Simulation summary

* Ta3NbTi2C6 (No. 6), (001) plane strained biaxially by +1.5%: SevenNet-l3i5 (machine-learned potential) mean atomic volume 11.1 Å³/atom
* Ga4PAsSb2 (P1), +0.75% uniaxial strain along [100]: GGA-PBE mean atomic volume 26.1 Å³/atom
* SnSi4C5 (P3m1), at 6 GPa: PET-OMAD-S (machine-learned potential) mean atomic volume 11.1 Å³/atom
* GaAlB2N4 (Amm2): vdW-DF-cx mean atomic volume 8.3 Å³/atom
* wurtzite gallium nitride, (11-20) plane strained biaxially by +1.2%: GGA-PBEsol mean atomic volume 11.6 Å³/atom; vs experimental value: unstrained GaN (P63mc): volume 11.52 Å³/atom (diffraction)
* KO4Br (No. 88): GGA-PBEsol mean atomic volume 16.6 Å³/atom; vs experimental value: KO4Br (Pnma): volume 16.50 Å³/atom (diffraction)
* Hg2SO4 (P2/c), -1% biaxial strain in the (001) plane: vdW-DF2 mean atomic volume 17.9 Å³/atom; vs experimental value: unstrained Hg2SO4 (P2/c): volume 16.59 Å³/atom (295 K, diffraction)
* lithium hexafluoroaurate (LiAuF6) (No. 148), (0001) plane strained biaxially by -0.8%: r²SCAN mean atomic volume 12.0 Å³/atom
* KAuSeO6 (No. 149), pressure: 4 GPa: SevenNet-0 (machine-learned potential) mean atomic volume 14.5 Å³/atom
* AlN (F-43m), -1% biaxial strain in the (111) plane: MEAM (force field) mean atomic volume 10.3 Å³/atom; vs experimental value: unstrained AlN (P63mc): volume 10.43 Å³/atom (diffraction)
* AuBiCr2O6 (No. 146): PBE+U mean atomic volume 12.2 Å³/atom
* anatase-type zirconia, uniaxial strain ε = -0.75% along [001]: GGA-PBEsol mean atomic volume 14.2 Å³/atom; vs experimental value: unstrained ZrO2 (P21/c): volume 11.88 Å³/atom (diffraction)